Calculated properties

With GGA-PBE, we obtain for SbBN2 (space group P3m1) a calculated electronic band gap of 0.0 eV.

With r²SCAN, we obtain for Co2As (space group P4/nmm) a net magnetization of 0.4 μ_B/atom.

With PET-OMat-S+D3(BJ) (machine-learned potential), we obtain for Te2As2S (space group C2/m) ((100) in-plane biaxial strain of +1.2%) an elastic strain energy of 1.712 meV atom⁻¹ and a mean in-plane stress σ_∥ (positive = tensile) of 0.888 GPa.

Calculations on MgGeSi2P4 (space group I-4) with GGA-PBE yield an electronic density of states near the Fermi level (within about 0.2 eV) of 0.200 states/eV per atom.

Calculations on full-Heusler Co2MnSb with GGA-PBEsol (remark: doubtful) yield an electronic density of states near the Fermi level (within about 0.2 eV) of 0.546 states/eV per atom and a degree of spin polarisation around E_F of -16.64 %.

Calculations on Zn4SSe2Te (space group Pmm2) (-1% uniaxial deformation along [100]) with GGA-PBEsol yield an average electron effective mass of 0.11 mₑ.

With MACE-MPA-0 (machine-learned potential), we obtain for TiSc2PbO6 (space group R32) (remark: without LO-TO splitting) a highest Γ-point phonon frequency of 697 cm⁻¹.

Calculations on Ag4SrPSb (space group R3m) with PET-OMat-S (machine-learned potential) yield an average volume per atom of 22 Å³/atom.

Experiment gives WS2 (R3m) an optical gap of 2.07 eV (3R). Calculations on rhombohedral WS2 with r²SCAN yield a calculated electronic band gap of 1.0 eV.

Calculations on Co4HoC (space group P6/mmm) with GGA-PBE yield a unit cell dimension a of 4.984 Å and a c of 6.671 Å.

With GGA-PBEsol, we obtain for Si5GeP8 (space group Pm) an average volume per atom of 20 Å³/atom.

When IrV (P4/mmm) is measured, the volume is 14.00 Å³/atom (diffraction). With revPBE, we obtain for L10 IrV (space group P4/mmm) an average volume per atom of 14 Å³/atom.

With GGA-PBE, we obtain for BiPt (space group P6_3/mmc) (same cell size and shape as PtSn) an electronic density of states near the Fermi level (within about 0.2 eV) of 0.442 states/eV per atom and an avg. Fermi velocity v_F of 8.605 10⁵ m/s.

With GGA-PBE, we obtain for CrScB2 (space group P6_3/mmc) a formation enthalpy of -0.4 eV per atom.

Calculations on YInSi2O7 (space group C2) (-3% uniaxial strain along [001]) with GGA-PBE yield an average electron effective mass of 0.47 mₑ.

Experiment gives HfO2 (monoclinic, P21/c) a smallest direct gap of 5.61 eV (powder, 300 K, diffuse reflectance). Calculations on HfO2 (space group P42/nmc) with GLLB-SC yield a calculated lowest direct bandgap of 7.873 eV.

Calculations on WMg (space group Cmmm) ((001) in-plane biaxial strain of -0.75%) with GGA-PBEsol yield an electronic density of states near the Fermi level (within about 0.2 eV) of 0.555 states/eV per atom, an avg. Fermi velocity v_F of 5.171 10⁵ m/s, an elastic strain energy of 2.615 meV atom⁻¹ and a mean in-plane stress σ_∥ (positive = tensile) of -3.196 GPa.

Calculations on beta-HGaO2 ((001) in-plane biaxial strain of +2%) with r²SCAN yield a largest Ga–ligand distance in the first coordination shell of 2.126 Å and a strain component in the direction normal to (001) of -1.256 %.

With GGA-PBEsol, we obtain for ZrSi5N8 (space group Pm) an average volume per atom of 11 Å³/atom.

Calculations on TiZrBa2O6 (space group P4/mmm) ((110) in-plane biaxial strain of -1.6%) with SevenNet-0+D3(BJ) (machine-learned potential) yield an elastic strain energy of 7.795 meV atom⁻¹ and a mean in-plane stress σ_∥ (positive = tensile) of -5.732 GPa.

With GGA-PBE, we obtain for Al2Sc3N5 (space group R-3m) (+2% (11-20) biaxial strain, out-of-plane dimension fixed) an elastic strain energy of 12.98 meV atom⁻¹ and a mean in-plane stress σ_∥ (positive = tensile) of 9.874 GPa.

With rigid-ion Morse (force field), we obtain for ZrTiO4 (space group Cmmm) (-1% biaxial strain in the (001) plane) an elastic strain energy of 3.419 meV atom⁻¹ and a mean in-plane stress σ_∥ (positive = tensile) of -4.780 GPa.

With PET-OMAD-S (machine-learned potential), we obtain for a free-standing 2D crystal of SnO (in-plane strain: +0.5%, biaxial) (remark: doubtful: it relaxed to a cell whose proportions differ from the given one's by over 8%) an elastic strain energy of 0.202 meV atom⁻¹ and a mean normal membrane stress (tension positive) of 0.197 N/m.

Calculations on Zn2STe (space group R3m) with MACE-MPA-0 (machine-learned potential) yield a C44 of 18.39 GPa, a Poisson's ratio (Voigt–Reuss–Hill average) of 0.311, a polycrystalline P-wave velocity of 3.967 km s⁻¹, a transverse wave speed c_T in a polycrystalline solid of 2.078 km s⁻¹ and a Debye temperature from elastic wave velocities of 237.6 K.

With r²SCAN, we obtain for a sheet of BiSbSeTe2 a calculated lowest direct bandgap of 1.275 eV.

With GGA-PBEsol, we obtain for a free-standing 2D crystal of HfNBr a calculated lowest direct bandgap of 2.005 eV.

With r²SCAN+rVV10, we obtain for InGa2BN4 (space group P3m1) an orientationally averaged effective hole mass (harmonic average) of 0.651 mₑ.

With PBE+D3(BJ), we obtain for MoTiS4 (space group Pm) an average volume per atom of 17 Å³/atom.

With RPBE, we obtain for CoCuSr4N4 (space group C2/m) (remark: doubtful: the gap is so narrow that the bands may be crossed or inverted) a calculated lowest direct bandgap of 0.179 eV.

With BLYP, we obtain for a free-standing 2D crystal of V2SiO2 a net magnetization of 0.6 μ_B/atom.

Calculations on Nb3MoCo8 (space group P-4m2) (at 6 GPa) with GGA-PBE yield an average volume per atom of 12 Å³/atom.

Calculations on Mg2AuNi (space group P4/mmm) ((110) in-plane biaxial strain of +1%) with optB86b-vdW yield an electronic density of states near the Fermi level (within about 0.2 eV) of 0.466 states/eV per atom and an avg. Fermi velocity v_F of 6.755 10⁵ m/s.